GGA-PBEsol run on Al5Cu2Ag2Ni [Cm, No. 8] finished: a = 12.13 Å, cell length b = 4.089 Å, unit-cell parameter c = 7.168 Å, ρ = 6.057 g/cc, mean nearest-neighbour (NN) spacing = 2.461 Å, lattice angle β of the conventional cell = 124.1 deg
GGA-PBEsol run on ZnSiO3 [R32] finished: a = 4.918 Å, unit-cell parameter c = 12.80 Å
GGA-PBE run on NiPtGeSi [Pm, No. 6] finished: a = 5.429 Å, cell length b = 3.582 Å, unit-cell parameter c = 6.001 Å
GGA-PBEsol run on Ba2HfZrO6 [P4/mmm] finished: a = 5.901 Å, unit-cell parameter c = 4.172 Å
GGA-PBEsol run on AlInN2 [R3m, No. 160] finished: a = 3.298 Å, unit-cell parameter c = 16.37 Å, ρ = 5.485 g/cc, mean nearest-neighbour (NN) spacing = 1.951 Å, separation of the closest pair of atoms = 1.862 Å
rev-vdW-DF2 run on PdSeS [Pca21], P substituting for S, 25% P finished: a = 6.075 Å, cell length b = 6.042 Å, unit-cell parameter c = 6.061 Å, average bond length at the dopant site (3 nearest neighbors) = 2.378 Å, volume change per atom = -8.257 %
GGA-PBE run on Al3Rh [P4/mmm, No. 123] finished: a = 2.853 Å, unit-cell parameter c = 7.547 Å
GGA-PBEsol run on Si4GeSn3 [R3m] finished: a = 4.163 Å, unit-cell parameter c = 40.83 Å
PBE+D3(BJ) run on WNbS3Te [P3m1], Se substituting for S (site 2 of 3), 1 in 12 finished: a = 3.275 Å, unit-cell parameter c = 12.68 Å, average bond length at the dopant site (3 nearest neighbors) = 2.553 Å, volume change per atom = 2.111 %
GGA-PBE run on AuTl2 [I4/mcm], Pb substituting for Tl, 25% Pb finished: a = 7.484 Å, unit-cell parameter c = 5.683 Å, average bond length at the dopant site (15 nearest neighbors) = 3.570 Å, volume change per atom = -0.667 %
GGA-PBE run on SrCeO3 [P3m1], Sc substituting for Sr, 1 in 6 finished: a = 3.845 Å, unit-cell parameter c = 5.988 Å, average bond length at the dopant site (7 nearest neighbors) = 2.296 Å, volume change per atom = -2.194 %
GGA-PBEsol run on Mg3Li2As2Se [P4/mmm, No. 123], Bi_Se, 1 in 4 finished: a = 3.905 Å, unit-cell parameter c = 9.938 Å, average bond length at the dopant site (6 nearest neighbors) = 2.803 Å, volume change per atom = 2.754 %
GGA-PBE run on zinc blende InSb finished: a = 6.638 Å, ρ = 5.372 g/cc, mean nearest-neighbour (NN) spacing = 2.874 Å, mean nearest-neighbour (NN) distance of indium for a coordination number of 4 = 2.874 Å; vs experiment: a = 6.46 Å (zincblende, single crystal, 300 K), density 5.78 g/cm³ (cubic)
GGA-PBEsol run on Fe3Ge2 [P-6m2], Al substituting for Fe (next to 6 Fe and 5 Ge), 5.56% Al finished: a = 3.949 Å, unit-cell parameter c = 4.848 Å, average bond length at the dopant site (11 nearest neighbors) = 2.492 Å, volume change per atom = 0.823 %
GGA-PBE run on HgCdTe2 [P-4m2, No. 115] finished: a = 4.700 Å, unit-cell parameter c = 6.626 Å
r²SCAN run on AlB2-type MnB2 finished: a = 3.008 Å, unit-cell parameter c = 3.024 Å; vs experiment: a = 3.006, c = 3.037 Å (powder X-ray diffraction)
r²SCAN run on Mo2Ta [Fmmm, No. 69] finished: a = 3.196 Å, cell length b = 4.587 Å, unit-cell parameter c = 13.42 Å, ρ = 12.59 g/cc, mean nearest-neighbour (NN) spacing = 2.720 Å, separation of the closest pair of atoms = 2.691 Å
GGA-PBEsol run on WMo2 [P-3m1] finished: a = 4.435 Å, unit-cell parameter c = 2.720 Å
GGA-PBEsol run on GaInSc2O6 [R3, No. 146], Al_Ga, 1 in 4 finished: a = 5.276 Å, unit-cell parameter c = 14.11 Å, average bond length at the dopant site (6 nearest neighbors) = 1.959 Å, volume change per atom = -0.774 %
GGA-PBEsol run on Al7As4Sb3 [R3m, No. 160], Si_Al (site 6 of 7), 1 in 21 finished: a = 4.173 Å, unit-cell parameter c = 71.09 Å, average bond length at the dopant site (4 nearest neighbors) = 2.462 Å, volume change per atom = -0.217 %
r²SCAN run on NbTaC2 [R-3m, No. 166], B_C, 1 in 14 finished: a = 3.170 Å, unit-cell parameter c = 15.54 Å, average bond length at the dopant site (6 nearest neighbors) = 2.248 Å, volume change per atom = 0.573 %
GGA-PBEsol run on hexagonal InN finished: a = 3.539 Å, unit-cell parameter c = 5.716 Å, ρ = 6.901 g/cc, mean nearest-neighbour (NN) spacing = 2.157 Å, separation of the closest pair of atoms = 2.157 Å; vs experiment: a = 3.545, c = 5.703 Å (wurtzite, 298 K), density 6.81 g/cm³ (298 K)
GGA-PBEsol run on Ta2O5 [C2/m, No. 12], P_O (site 1 of 3), 20% P (remark: doubtful) finished: a = 8.489 Å, cell length b = 6.826 Å, unit-cell parameter c = 5.578 Å, volume change per atom = 12.13 %
r²SCAN run on Al4P3Sb [Amm2, No. 38] finished: a = 3.991 Å, cell length b = 7.997 Å, unit-cell parameter c = 11.30 Å
GGA-PBE run on PbSi4C5 [R3m, No. 160], B_C (site 3 of 5), 1 in 15 finished: a = 3.211 Å, unit-cell parameter c = 40.43 Å, mean distance between the dopant and the closest atom = 1.939 Å, volume change per atom = 0.609 %
GGA-PBEsol run on Ag2LiNaCl4 [Pmm2, No. 25] finished: a = 3.856 Å, cell length b = 5.395 Å, unit-cell parameter c = 7.639 Å
GGA-PBE run on ε-TaN [P-62m, No. 189] finished: a = 5.223 Å, unit-cell parameter c = 2.922 Å, ρ = 14.06 g/cc, mean nearest-neighbour (NN) spacing = 2.091 Å, separation of the closest pair of atoms = 2.050 Å; vs experiment: a = 5.185, c = 2.908 Å (ε, hexagonal, powder, Debye-Scherrer X-ray diffraction), density 14.1 g/cm³ (hexagonal, directly measured, not X-ray density)
GGA-PBEsol run on Hg2STe [P3m1], Ga substituting for Hg (next to 1 S and 3 Te), 1 in 18 finished: a = 4.386 Å, unit-cell parameter c = 7.156 Å, average bond length at the dopant site (4 nearest neighbors) = 2.544 Å, volume change per atom = -0.534 %
GGA-PBE run on enargite Cu3AsS4, Mg_Cu (site 1 of 2), 1 in 12 finished: a = 7.556 Å, cell length b = 6.515 Å, unit-cell parameter c = 6.233 Å, average bond length at the dopant site (4 nearest neighbors) = 2.470 Å, volume change per atom = 2.539 %
GGA-PBE run on WSiC2 [R3m, No. 160] finished: a = 3.110 Å, unit-cell parameter c = 16.87 Å, ρ = 8.318 g/cc, mean nearest-neighbour (NN) spacing = 1.939 Å, separation of the closest pair of atoms = 1.878 Å
LDA run on NiCo3Si8 [Pm-3m, No. 221], Sb_Si, 1 in 16 finished: a = 5.354 Å, average bond length at the dopant site (4 nearest neighbors) = 2.395 Å, volume change per atom = 3.370 %
GGA-PBEsol run on Al4CuIr [I422, No. 97], Ru_Ir, 1 in 4 finished: a = 6.013 Å, unit-cell parameter c = 4.997 Å, average bond length at the dopant site (10 nearest neighbors) = 2.549 Å, volume change per atom = -0.120 %